Simulation summary

With SevenNet-l3i5 (machine-learned potential), we obtain for Na2S5 [C2/m, No. 12] a mean atomic volume of 22.4 Å³/atom. In experiments on Na2S5 (Pnma), the volume is 23.19 Å³/atom (diffraction).
Calculations on Ag6AlIn [P4/mmm, No. 123] with r2SCAN+D3(BJ) yield a mean atomic volume of 17.1 Å³/atom.
Calculations on AlN4Sc2Y [R-3m, No. 166] (-1.6% biaxial strain in the (10-10) plane) with r2SCAN+D3(BJ)-ATM yield a mean atomic volume of 11.1 Å³/atom.
Calculations on Hg7MgSSe7 [P3m1, No. 156] with PET-MAD-S 1.6+D3(BJ) (machine-learned potential) yield a mean atomic volume of 28.4 Å³/atom.
Calculations on As3Ga6PSb2 [P-4m2, No. 115] with r2SCAN yield a mean atomic volume of 24.2 Å³/atom.
Calculations on As4In5Sb [R3m, No. 160] (-0.75% uniaxial strain along [11-20]) with r2SCAN yield a mean atomic volume of 29.7 Å³/atom.
With LDA, we obtain for In2Pb [C2/m, No. 12] a mean atomic volume of 26.2 Å³/atom.
With PBEsol, we obtain for AlNi2Pd [P4/mmm, No. 123] (-1.5% uniaxial strain along [001]) a mean atomic volume of 12.0 Å³/atom.
With PET-OMat-S+D3(BJ) (machine-learned potential), we obtain for Cu3K3P2 [R-3m, No. 166] (at 1 GPa) a mean atomic volume of 21.4 Å³/atom. In experiments on Cu3K3P2 (R-3m) at ambient pressure, the volume is 23.53 Å³/atom (diffraction).
Calculations on VRuGe [P-6m2] with HSE06 yield a mean atomic volume of 13.7 Å³/atom.
With SOGGA, we obtain for Ga3InN6Sc2 [Pm, No. 6] a mean atomic volume of 10.5 Å³/atom.
Calculations on Al4TaTi2 [I4/mmm, No. 139] with r2SCAN+rVV10 yield a mean atomic volume of 16.1 Å³/atom.
Calculations on HfMoSe2Te2 [P3m1, No. 156] with rVV10 yield a mean atomic volume of 26.0 Å³/atom.
Calculations on Mo2NiRu3 [P-6m2, No. 187] with r2SCAN yield a mean atomic volume of 13.8 Å³/atom.
Calculations on Se2Sn [Pa-3, No. 205] with HISS yield a mean atomic volume of 29.7 Å³/atom. When Se2Sn (P-3m1) is measured, the volume is 25.74 Å³/atom (diffraction).
Calculations on CsGaTe2 [C2/c, No. 15] with vdW-DF3-opt2 yield a mean atomic volume of 39.2 Å³/atom.
Calculations on NbO9VW [P3m1, No. 156] with r2SCAN yield a mean atomic volume of 13.9 Å³/atom.
Calculations on AlAsGaSb [Pmm2, No. 25] (-1.5% biaxial strain in the (001) plane) with PET-OMAD-S (machine-learned potential) yield a mean atomic volume of 25.3 Å³/atom.
With LDA, we obtain for BCd2 [P-3m1, No. 164] a mean atomic volume of 15.1 Å³/atom.
Calculations on F6RbTc [Fm-3m, No. 225] (+2% biaxial strain in the (110) plane) with r2SCAN yield a mean atomic volume of 26.1 Å³/atom.
Calculations on BaMnSn [P4/nmm, No. 129] with rVV10 yield a mean atomic volume of 30.6 Å³/atom.
With BEEF-vdW, we obtain for Ag2PdSn4 [R-3m, No. 166] a mean atomic volume of 24.9 Å³/atom.
Calculations on Al2BiO8Sb [Immm, No. 71] with r2SCAN yield a mean atomic volume of 10.7 Å³/atom.
Calculations on Ga5P4Sb [R3m] with MS0 yield a mean atomic volume of 21.8 Å³/atom.